* rhombohedral lutetium iridium boride Lu3Ir7B2 in R-3m: DFT (r2SCAN) magnetic moment per atom 0.00 μ_B/atom
* Ac5GeTe4 in I4/m, wavelength: 555, thickness: 200: PBEsol, for the best-conducting or the mean polarisation (remark: above a zero of ε1 at 1.22 eV that is too damped to count) lowest plasmon energy (best-conducting or mean polarization) 10.90 eV
* BeAl2SiN4 in I-4, temperature: 300: Boltzmann equation in PET-MAD, on a structure that the potential relaxed and DFT didn't κC/(κP + κC) at 300 K (phonon BTE, ML potential) 0.09 %, proportion of heat-carrying phonon scattering due to 4-phonon interactions at 300 K (Peierls-Boltzmann equation, machine-learning force field) 1.7 %, phonon mean free path at 50% cumulative lattice thermal conductivity at 300 K (BTE, machine-learning potential) 156.7 nm, a-axis lattice thermal conductivity at 300 K (BTE, machine-learned potential) 131.71 W/mK, BTE-calculated LTC along the b axis at 300 K using a machine-learning force field (MLFF) 131.71 W/mK, c-axis κ_lat at 300 K from Boltzmann transport with a machine-learned force field 113.63 W/mK
* orthorhombic yttrium molybdenum oxide YMoO3 in Pnma: r²SCAN+U (remark: without scattering by spins) lattice thermal conductivity along the a axis at 300 K from the Boltzmann transport equation with r2SCAN+U 2.29 W/mK, κ_lat,b (300 K, BTE, r²SCAN+U) 1.99 W/mK, c-axis lattice thermal conductivity at 300 K from the Boltzmann transport equation with r2SCAN+U 1.62 W/mK, lattice thermal conductivity along the most conductive direction at 300 K (BTE, r2SCAN+U) 2.29 W/mK, κl,avg (300 K, isotopically pure, BTE, r²SCAN+U) 1.98 W/mK
* rhombohedral scandium gallium oxide Sc3GaO6 in R-3: GLLB-SC calculated Eg,dir − Eg (GLLB-SC) 0.09 eV
* X2-Y2SiO5 in C2/c: DFT (r2SCAN) κL along the highest-κ direction at 300 K (r2SCAN, BTE) 3.94 W/mK
* cubic Sc2IrIn intermetallic in Fm-3m, (110) slab: DFT (r2SCAN) vacuum work function 3.78 eV
* orthorhombic GaMg2SbN4 in Pmn21: a fit to the RPA's screening (on r²SCAN's bands) screening parameter μ 1.34 Å⁻¹
* B2 CdAu in Pm-3m: DFT (r2SCAN) G-modulus 15 GPa, tensile modulus 42 GPa
* In3AlBi4 in P-43m: Meep, on r²SCAN+rVV10 extinction ratio of the wire-grid polariser at a wavelength of 193 nm 7.5 dB, TM transmittance of the wire-grid polarizer at 193 nm 26 %
* tetragonal strontium lanthanum telluride Sr4LaTe5 in I4/mmm: r²SCAN+rVV10, from the Fermi surface mean free-carrier plasma frequency ωpl 2.04 eV
* tetragonal BaIrIn6 intermetallic in P4/mmm, (001) slab: DFT (r2SCAN) vacuum work function 2.89 eV
* In6MoO12 in R-3: strained cells' levels (r²SCAN, without spin-orbit coupling) electron deformation potential 1.4 eV
* hexagonal strontium platinum zinc germanide SrPtZn3Ge in P-6m2: DFT (r2SCAN) rms Fermi velocity 6.27 10⁵ m/s, plasma energy along the a direction 3.94 eV, unscreened plasma frequency along b 3.94 eV, plasma frequency ωp along c 5.81 eV
* rhombohedral holmium rhodium silicide HoRh3Si7 in R-3c: DFT (r2SCAN) intermediate-to-maximum principal plasma frequency ratio 1, flat-surface solar absorptance 50 %, luminous transmittance in daylight (10 nm film) 21 %, localised surface plasmon Q factor (−ε1/ε2) for 633 nm light 0.00, reflectance R at λ = 633 nm 47 %, polarization contrast in reflectance at 633 nm 2 points
* zincblende cadmium telluride in F-43m, temperature: 300: Boltzmann equation in the hybrid HSE06 average lattice thermal conductivity at 300 K (HSE06) 6.85 W/mK, smallest eigenvalue of κ_lat (HSE06, phonon BTE, T = 300 K) 6.85 W/mK, ratio of κL along the most conductive direction to that along the least conductive at 300 K (Boltzmann transport, HSE06) 1.00, average phonon broadening relative to mode frequency at 300 K from the BTE with the HSE06 hybrid functional 2.20 % [measured: thermal conductivity = 6.3 W/(m K) (cubic, 300 K)]
* monoclinic Co19Si8B4 in C2, (100) slab: DFT (r2SCAN) surface energy per unit area 2.55 J m-2
* hexagonal Ti5Sn3 intermetallic in P63/mcm: r²SCAN+rVV10 ρ_calc 6.58 g/cc, energy above the convex hull of competing phases 1 meV per atom, cohesive energy (E_coh) 4.80 eV per atom, density of states at the Fermi level 0.67 per eV per atom
* tetragonal In2SbP in I-42d: HSE06+D3 enthalpy of formation -0.19 eV per atom
* AgZnInSe3 in Cm: r²SCAN+rVV10 electron effective mass in the lightest direction 0.08 m0, maximum directional electron effective mass 0.10 m0, energy separation to the next conduction band at the CBM 2.37 eV, smallest vertical gap to the next band up among states near the conduction band edge 2.27 eV, energy separation between the CBM and the opposite-spin conduction band edge 0.00 eV, effective hole mass mh* along the direction of smallest mass 0.26 m0
* low-temperature Ru2Ge3: hybrid DFT (HSE06) average volume per atom 14.9 Å³/atom [measured: volume = 15.11 Å³/atom (diffraction)]
* cubic Mg3TiNi2 intermetallic in Fd-3m: phonons alone in r²SCAN, at 300 K electron λ_mfp (300 K, r2SCAN) 7.9 nm
* tetragonal Ti2MoCu intermetallic in P4/mmm: DFT (r2SCAN) enthalpy of formation -0.13 eV per atom
* orthorhombic SnGeO4 in Cmmm: DFT (r2SCAN) κL along the highest-κ direction at 300 K (r2SCAN, BTE) 38.65 W/mK
* rhombohedral potassium beryllium phosphide K4BeP2 in R-3m: the Bethe-Salpeter equation for an X-ray absorption spectrum (on r²SCAN's bands) BSE absorption cross-section at the first Be K-edge peak 9.90 Mb
* YAlS3 in Ama2: DFT (r2SCAN) ρ_calc 2.66 g/cc, energy above the convex hull of competing phases 38 meV per atom, cohesive energy (E_coh) 5.12 eV per atom
* orthorhombic aluminum tin oxide Al2SnO5 in Cmcm: r²SCANh static relative permittivity 15.9
* CaCo2O4 in Pnma, temperature: 300, grain: 20: Boltzmann equation in PET-MAD, on a structure that the potential relaxed and DFT didn't orientationally averaged κph at T = 300 K from the BTE with MLIP force constants 28.06 W/mK, maximum directional lattice thermal conductivity κ_lat at T = 300 K (BTE with MLIP force constants) 47.32 W/mK, smallest principal value of the MLIP-based BTE lattice thermal conductivity tensor at 300 K 16.99 W/mK, highest-to-lowest directional ratio of lattice thermal conductivity κl at 300 K obtained by solving the BTE with a machine learning potential (MLP) 2.78, orientation-averaged phonon thermal conductivity at 300 K excluding phonon-isotope scattering (BTE with MLIP force constants) 28.37 W/mK, MLIP-BTE average phonon linewidth normalized by frequency at 300 K 0.60 %
* cubic Sc2InAl intermetallic in Fm-3m, (111) slab: DFT (r2SCAN) surface energy per unit area 1.29 J m-2
* orthorhombic calcium cerium thorium nitride CaCe2ThN4 in Cmmm: DFT (r2SCAN) average volume per atom 16.8 Å³/atom
* cubic copper in Fm-3m: DFT (r2SCAN) ρ_calc 9.23 g/cc, energy above the convex hull of competing phases 0 meV per atom, cohesive energy (E_coh) 3.89 eV per atom, density of states at the Fermi level 0.28 per eV per atom [measured: density = 8.89 g/cm³ (rolled), cohesive energy = 3.5 eV per atom (0 K)]
* monoclinic thallium hafnium telluride Tl2HfTe3 in P21/m: DFT (r2SCAN) enthalpy of formation -0.69 eV per atom